When Fe3Ni3Zn2C2 (Fmmm, orthorhombic) is calculated with PBEsol, the formation energy is -0.07 eV/atom.
When MnIr2 (Cmmm, orthorhombic) (under uniaxial strain of +3.6% in the [010] direction, other dimensions fixed) is calculated with PBEsol+DMFT, the largest lasting moment of a d shell in the paramagnet is 2.928 μB and the largest instantaneous moment of a d shell is 3.298 μB.
We ran r²SCAN-L on NbNi2Cu (I4/mmm, tetragonal) and found that its formation energy is -0.14 eV/atom.
When Sr2BN2Cl (R-3m) is calculated with LDA (remark: doubtful: it includes the strain energy of another functional's geometry), the formation energy is -1.68 eV/atom.
We ran SOGGA11 on CrAs2 (P6_3/mmc, hexagonal) and found that its volume is 17.4 Å³/atom.
When ZrTaNb2N4 (P4mm, tetragonal) is calculated with PBEsol, the lowest optical phonon at the zone centre (negative if imaginary) is 69.82 cm⁻¹.
We ran LDA on In5As3SO2 (Pmm2, orthorhombic) and found that its volume is 25.5 Å³/atom.
We ran PBEsol on Ag4SiGeO6 (Cm, monoclinic) and found that its formation energy is -1.03 eV/atom.
When BeCdHgTe3 (Cm, monoclinic) is calculated with PBEsol, the bulk modulus is 46 GPa.
When D022 TaAl3 is calculated with PBEsol, the density of states within about 0.4 eV of the Fermi level is 0.190 states/eV per atom and the highest zone-centre vibration of the computed cell is 361.8 cm⁻¹.
When Mg3HgSe2Te2 (R3m, rhombohedral) is calculated with PET-OMat-S+D3(BJ) (machine-learned potential), the formation energy is -0.80 eV/atom.
We ran rigid-ion Morse (force field) on Zr3GeO8 (P-43m, cubic) and found that its lowest optical phonon at the zone centre (negative if imaginary) is -60.38 cm⁻¹.
We ran BEEF-vdW on GaS (R-3m) (+1.5% shear strain between [11-20] and [0001]) and found that its calculated band gap is 1.56 eV. Experiment gives GaS (3-layer polytype, R-3m) a band gap of 2.55 eV (film, room-temperature photoluminescence).
We ran HSE06 on W5TaAl2 (P-4m2, tetragonal) and found that its calculated band gap is 0.00 eV.
When K2Ag2TiS4 (C222, orthorhombic) is calculated with LDA, the mean electron effective mass is 0.64 m_e.
When BaLa2Zn2 (Cmmm, orthorhombic) is calculated with PBEsol, the elastic Debye temperature is 163.4 K.
When Mo4TeSSe6 (Cm, monoclinic) is calculated with r²SCAN+rVV10, the volume is 20.9 Å³/atom.
We ran SCAN+rVV10 on Fe7Al2 (P-3m1, trigonal) and found that its net magnetic moment is 1.88 μB/atom.
We ran PET-OMAD-S (machine-learned potential) on GaInAsSb (Pmm2, orthorhombic) and found that its elastic Debye temperature is 228.8 K.
We ran PBEsol on NbSnSe2 (P-6m2, hexagonal) and found that its volume is 22.9 Å³/atom.
We ran PBEsol on NiAu2 (I4/mmm, tetragonal) and found that its lowest optical phonon at the zone centre (negative if imaginary) is 86.28 cm⁻¹.
When BaPdSn2 (R-3m) is calculated with HSE06, the volume is 28.7 Å³/atom.
When CuCd2InSe4 (Cm, monoclinic) ((010)-plane biaxial strain: +2%, cell clamped out of plane) is calculated with r²SCAN, the energy relative to the unstrained cell is 7.854 meV/atom and the mean in-plane stress, positive in tension is 2.246 GPa.
When NaAsS2 (Pm, monoclinic) is calculated with PET-OMat-S (machine-learned potential), the lowest optical phonon at the zone centre (negative if imaginary) is 89.22 cm⁻¹.